DFT results

According to r2SCAN, DyPt4In4 (space group P63/mmc) has an absorption cross section per particle volume (C_abs/V) for a small sphere immersed in water, 400 to 700 nm of 21 μm²/μm³ and an absorption cross section per particle volume (C_abs/V) for a small sphere immersed in water, 700 to 1350 nm of 5.7 μm²/μm³.
According to r2SCAN, MoNi6Al (space group P4/mmm, No. 123) has a magnitude of CQ(Al) of 0.160 MHz and a highest pure quadrupole resonance frequency of aluminum of 0.048 MHz.
Experimentally, PbVO3Cl (Pnma) has a band gap of 2.25 eV (powder, diffuse reflectance). According to r2SCAN+rVV10, PbVO3Cl (space group Pnma, No. 62) has a theoretical Eg^dir of 2.39 eV and a bandgap calculated with spin–orbit coupling (SOC) of 2.26 eV.
According to r2SCAN, Dy2Ru3Ga9 (space group Cmcm) has a (ρλ)_max (worst transport axis) of 31.3 ×10⁻¹⁶ Ω m².
According to r2SCAN, Sc2ZrPd4Ge4 (space group Immm, No. 71) has an electronic density of states at the Fermi level N(EF) of 0.60 per eV per atom.
At the r2SCAN+rVV10 level, BaCuInSe3 (space group Cmcm, No. 63) shows a mean atoms-in-molecules (AIM) charge on Ba of 1.43 e, a mean atoms-in-molecules (AIM) charge on Cu of 0.33 e, a mean atoms-in-molecules (AIM) charge on In of 1.26 e and a mean atoms-in-molecules (AIM) charge on Se of -1.01 e.
At the r2SCAN level, Sc4TiRu5 (space group P4/mmm) shows a ΔEf of -0.62 eV atom⁻¹.
At the r2SCAN+U+rVV10 level, NiIBr (space group P6_3mc, No. 186) shows a magnitude of the Ni spin magnetic moment with spin-orbit coupling of 1.56 Bohr magnetons and a magnitude of the I spin magnetic moment with spin-orbit coupling of 0.17 Bohr magnetons.
At the r2SCAN+rVV10 level, C2H5NS (space group P2_1/c, No. 14) shows a minimum H–N interatomic distance of 1.02 Å, a minimum C–H interatomic distance of 1.09 Å, a minimum C–N interatomic distance of 1.31 Å and a minimum C–S interatomic distance of 1.68 Å.
According to r2SCAN+rVV10, La6SiAs2Te3 (space group C2/m, No. 12) has a (ρλ)_max (worst transport axis) of 31.6 ×10⁻¹⁶ Ω m².
At the r2SCAN level, Sm-type holmium shows an absorption cross section per particle volume (C_abs/V) for a small sphere immersed in water, 400 to 700 nm of 17 μm²/μm³ and an absorption cross section per particle volume (C_abs/V) for a small sphere immersed in water, 700 to 1350 nm of 5.1 μm²/μm³.
According to HSE06, Ni3SiS4 (space group C2, No. 5) has a theoretical Eg^dir of 1.21 eV.
According to r2SCAN+rVV10 shifted to the HSE06 gap, Cd(PF6)Cl (space group P1, No. 1) has a real part of the refractive index at 589 nm with the electric field 35° off the b axis of 1.51, a principal refractive index at 589 nm (axis inclined 29° to c) of 1.53 and an index of refraction for a-polarized light (589 nm) of 1.66.
At the r2SCAN+U shifted to the HSE06 gap level, FeAl2F9 (space group P-3m1, No. 164) shows an index of refraction at 589 nm for light polarized perpendicular to the c-axis of 1.41 and a RI at 589 nm (along c) of 1.42.
At the r2SCAN+rVV10 level, Rb3Sc2Br9 (space group P63/mmc) shows a mean atoms-in-molecules (AIM) charge on Rb of 0.88 e, a mean atoms-in-molecules (AIM) charge on Sc of 1.89 e and a mean atoms-in-molecules (AIM) charge on Br of -0.71 e.
According to r2SCAN, MgHfMoO6 (space group P4_2nm, No. 102) has a 5d-projected electron count per Hf site in the occupied bands of 1.6, a mean energy of the filled hafnium 5d states measured from the valence band edge of -3.59 eV, a 4d-projected electron count per Mo site in the occupied bands of 3.3, a mean energy of the filled molybdenum 4d states measured from the valence band edge of -4.70 eV, a 2p-projected electron count per O site in the occupied bands of 4.9 and a mean energy of the filled oxygen 2p states measured from the valence band edge of -2.62 eV.